Computed values

| formula | symmetry | case | theory | computed band gap [eV] | measured |
|---|---|---|---|---|---|
| Hf2SSe3 | - | sheet | GGA-PBE | 0.65 | - |
| SiGeC14 | Imm2 | +1.5% biaxial strain in the (100) plane, other dimensions held | GFN1-xTB (tight binding) | 2.51 | - |
| Bi8Te9 | No. 166 | - | HSE06+D3(BJ) | 0.00 | - |
| AgLuSe2 | No. 19 | +1.2% uniaxial strain along [100] | HSE06@PBE | 2.20 | - |
| BaPbZr2O6 | P4/mmm | - | GGA-PBE | 3.43 | - |
| B4 magnesium monoxide | - | +1.6% uniaxial strain along [11-20], other dimensions held | SCAN | 4.02 | unstrained MgO (Fm-3m): band gap = 7.7 eV (direct, optical) |
| Hf2InLiO6 | No. 25 | - | PBE0@PBE | 4.44 | - |
| MoWTaTi | No. 35 | -1.6% biaxial strain in the (010) plane | LDA | 0.00 | - |
| VTaSe2 | No. 166 | on the lattice of TaVS2 | TPSS | 0.00 | - |
| Al3Ga4ScN8 | No. 6 | -3% uniaxial strain along [100] | LDA | 2.73 | - |
| ordered Ge0.25Si0.75O2 | No. 71 | -4.5% uniaxial strain along [010] | GGA-PBE | 4.00 | - |
| calcium dichloride | - | atomically thin sheet, -1.5% uniaxial strain in its plane, at right angles to a shortest lattice vector | HSE06@PBE | 7.57 | - |
| AlAgLi2N2 | No. 31 | - | PBE0@PBE | 2.09 | - |
| Mg2TiGeO6 | R3 | at 5 GPa | r²SCAN | 3.83 | - |
| HgGeCl6 | - | atomically thin sheet | HSE06@PBE | 3.80 | - |
| 2H-tungsten(IV) sulfide | - | - | HSE | 1.54 | band gap = 1.35 eV (2H, single crystal, 300 K, indirect, optical absorption) |
| half-Heusler MgLiAs | - | -0.75% uniaxial strain along [001] | GW (G0W0@PBE) | 1.99 | - |
| MnNiF4 | Cmmm | -1.6% uniaxial strain along [100] | PBE+U | 3.29 | - |
| Ga2AlN3 | No. 9 | -1% uniaxial strain along [100] | TASK | 3.77 | Ga2AlN3 (alloy, P63mc): band gap = 4.09 eV (film, photoluminescence peak) |
| rocksalt silver monofluoride | - | +0.5% biaxial strain in the (110) plane | GGA-PBEsol | 0.00 | unstrained AgF (rocksalt, Fm-3m): band gap = 2.8 eV (indirect) |
| CoNi3Si8 | Pmmm | +1.5% biaxial strain in the (001) plane, other dimensions held | GGA-PBEsol | 0.00 | - |
| Pd4SnTe5Se5 | No. 156 | - | vdW-DF-cx | 0.00 | - |
| Ge2Si5 | No. 8 | at 2 GPa | GFN1-xTB (tight binding) | 0.37 | - |
| SnTi2MnO6 | No. 146 | -1% biaxial strain in the (0001) plane | GGA-PBEsol | 1.11 | - |
| Sc2InN3 | No. 71 | on the lattice of YSc2N3 | PBE0 | 2.93 | - |
| Ta2LiKO6 | No. 5 | +2% biaxial strain in the (010) plane | r²SCAN | 4.72 | - |
| GeSi2 | P3m1 | -0.8% biaxial strain in the (11-20) plane | HSE | 0.99 | - |
| InCaRbP2 | No. 115 | +2.4% biaxial strain in the (001) plane | GGA-PBE | 0.62 | - |
| Ga4In4P5As3 | No. 8 | Cm order with 50% unlike pairs | r²SCAN | 0.71 | - |
| Sb2AlAs3 | No. 156 | - | LDA | 0.00 | - |
| GaVScAs | No. 31 | - | AM05 | 0.00 | - |
| ZrSiC2 | No. 156 | - | GGA-PBE | 0.77 | - |